With HSEsol, we obtain for Ga5Al3As8 (P-4) an electronic permittivity of 9.72, a lowest optical vibration at Γ of 73 cm⁻¹ and a highest vibration at Γ, with the longitudinal shift of 382 cm⁻¹. With r2SCAN, we obtain for thallium indium disulfide (TlInS2) (R-3m) an electronic permittivity of 8.76, a lowest optical vibration of 43 cm⁻¹, a highest vibration at Γ, with the longitudinal shift of 285 cm⁻¹, a largest principal refractive index of 3.21 and a mean Born charge of In of 4.03 e. In the lab, TlInS2 (C2/c) shows an electronic permittivity of 6.55 (in the basal plane, 300 K, Wemple-DiDomenico fit to the visible and near-infrared index). With r2SCANh, we obtain for KBiTa4O4F16 (Pnn2) an electronic permittivity of 2.51, a lowest optical vibration at Γ of 10 cm⁻¹ and a highest vibration at Γ, with the longitudinal shift of 975 cm⁻¹. With r2SCAN, we obtain for AlSnPO6 (P312) an electronic permittivity of 3.70, a lowest optical vibration at Γ of 219 cm⁻¹ and a highest vibration at Γ, with the longitudinal shift of 923 cm⁻¹. Calculations on Sr2TiVO6 (I4/mmm) with HSE06, on the structure from r2SCAN+U yield an electronic permittivity of 5.37. With HSEsol, we obtain for CdZn3Te4 (P-43m) an electronic permittivity of 7.43, a lowest optical vibration at Γ of 47 cm⁻¹ and a highest vibration at Γ, with the longitudinal shift of 202 cm⁻¹. Calculations on K2NaSbSe2S2 (Fmm2) with r2SCAN yield an electronic permittivity of 4.34. With r2SCAN, we obtain for Sr(BrO3)2 (P21) an electronic permittivity of 2.77, a lowest optical vibration at Γ of 37 cm⁻¹ and a highest vibration at Γ, with the longitudinal shift of 862 cm⁻¹. Calculations on Ba2GeO4 (Pnma) with r2SCANh yield an electronic permittivity of 3.36, a lowest optical vibration at Γ of 7 cm⁻¹ and a highest vibration at Γ, with the longitudinal shift of 817 cm⁻¹. Calculations on lead bromochloride (PbBrCl) (Pnma) with r2SCAN yield an electronic permittivity of 5.22, a lowest optical vibration at Γ of 22 cm⁻¹, a highest vibration at Γ, with the longitudinal shift of 203 cm⁻¹ and a mean frequency of the polar vibrations of 40 cm⁻¹. With r2SCAN, we obtain for TlNbO2F2 (Pc) an electronic permittivity of 4.17. With PBEsol+U, on the structure from r2SCAN, we obtain for PdUS2 (P21/c) an electronic permittivity of 17.43. Calculations on Rb3ReO5 (P-1) with r2SCAN yield an electronic permittivity of 2.64, a lowest optical vibration at Γ of 20 cm⁻¹ and a highest vibration at Γ, with the longitudinal shift of 883 cm⁻¹. Calculations on Mg3Be2N3F (P21/m) with HSE06 yield an electronic permittivity of 3.87 and a lowest optical vibration at Γ of 124 cm⁻¹. Calculations on scandium niobate (ScNbO4) (P21212) with r2SCAN yield an electronic permittivity of 5.40, a lowest optical vibration at Γ of 86 cm⁻¹, a highest vibration at Γ, with the longitudinal shift of 819 cm⁻¹ and a mean frequency of the polar vibrations of 110 cm⁻¹. Calculations on ScIn(OCN)2(OH)4 (P1) with HSE06 yield an electronic permittivity of 2.46, a lowest optical vibration at Γ of 75 cm⁻¹ and a highest vibration at Γ, with the longitudinal shift of 3826 cm⁻¹. Calculations on ZrTiNb2O6N2 (P-1) with r2SCAN yield an electronic permittivity of 7.34, a lowest optical vibration at Γ of 116 cm⁻¹ and a highest vibration at Γ, with the longitudinal shift of 819 cm⁻¹. Calculations on SrMgBeAl2N4 (P2/m) with HSE06 yield an electronic permittivity of 4.69, a lowest optical vibration at Γ of 84 cm⁻¹ and a highest vibration at Γ, with the longitudinal shift of 905 cm⁻¹. Calculations on zirconium(IV) nitride (Zr3N4) (Pnma) with HSE06 yield an electronic permittivity of 8.68, a lowest optical vibration at Γ of 63 cm⁻¹ and a highest vibration at Γ, with the longitudinal shift of 796 cm⁻¹. Calculations on BaTiO(BO3)F (P1) with r2SCAN yield an electronic permittivity of 3.38, a lowest optical vibration at Γ of 94 cm⁻¹, a highest vibration at Γ, with the longitudinal shift of 1389 cm⁻¹, a lowest polar vibration of 94 cm⁻¹ and a static birefringence of 0.71. Calculations on NaCa2BiTi4O12 (Pm) with r2SCANh yield an electronic permittivity of 5.02, a lowest optical vibration at Γ of 69 cm⁻¹ and a highest vibration at Γ, with the longitudinal shift of 857 cm⁻¹. Calculations on niobium oxyphosphate (NbO(PO4)) (Cc) with r2SCAN yield an electronic permittivity of 3.68, a lowest optical vibration at Γ of 90 cm⁻¹, a highest vibration at Γ, with the longitudinal shift of 1229 cm⁻¹ and a mean frequency of the polar vibrations of 300 cm⁻¹. Calculations on β-lutetium borate with r2SCAN yield an electronic permittivity of 3.25, a lowest optical vibration at Γ of 104 cm⁻¹ and a highest vibration at Γ, with the longitudinal shift of 1379 cm⁻¹. Calculations on Ca2ZrTiO6 (P21/c) with r2SCAN yield an electronic permittivity of 4.85, a lowest optical vibration at Γ of 111 cm⁻¹, a highest vibration at Γ, with the longitudinal shift of 789 cm⁻¹, a mean frequency of the polar vibrations of 162 cm⁻¹ and a least principal static permittivity of 55.9. Calculations on RbNa2PO4 (Pna21) with r2SCAN yield an electronic permittivity of 2.36, a lowest optical vibration at Γ of 43 cm⁻¹, a highest vibration at Γ, with the longitudinal shift of 1094 cm⁻¹ and a mean frequency of the polar vibrations of 161 cm⁻¹. With r2SCAN, we obtain for Na9Be3B10O21(BO3) (R3) an electronic permittivity of 2.26, a lowest optical vibration at Γ of 50 cm⁻¹, a highest vibration at Γ, with the longitudinal shift of 1439 cm⁻¹ and a mean frequency of the polar vibrations of 119 cm⁻¹. With r2SCAN, we obtain for RaCdSiS4 (Ama2) an electronic permittivity of 4.48. With r2SCAN, we obtain for sodium tin bromide (NaSnBr3) (R3c) an electronic permittivity of 4.12. With r2SCANh, we obtain for Sb12SiO20 (I23) an electronic permittivity of 5.32, a lowest optical vibration at Γ of -62 cm⁻¹ and a highest vibration at Γ, with the longitudinal shift of 865 cm⁻¹. With r2SCANh, we obtain for MgGa2SiAs4 (I-42m) an electronic permittivity of 9.65, a lowest optical vibration at Γ of 85 cm⁻¹ and a highest vibration at Γ, with the longitudinal shift of 405 cm⁻¹. With HSE06+D3, we obtain for molybdenum diselenide (MoSe2) (R3m) an electronic permittivity of 13.52, a lowest optical vibration at Γ of 183 cm⁻¹ and a highest vibration at Γ, with the longitudinal shift of 378 cm⁻¹. Experimentally, MoSe2 (2H, P63/mmc) has an electronic permittivity of 17.1 (in the basal plane, infrared reflectivity). With PBEsol, we obtain for SrGa4ThN6 (Cm) an electronic permittivity of 6.67, a lowest optical vibration at Γ of 82 cm⁻¹, a highest vibration at Γ, with the longitudinal shift of 749 cm⁻¹ and a mean frequency of the polar vibrations of 194 cm⁻¹.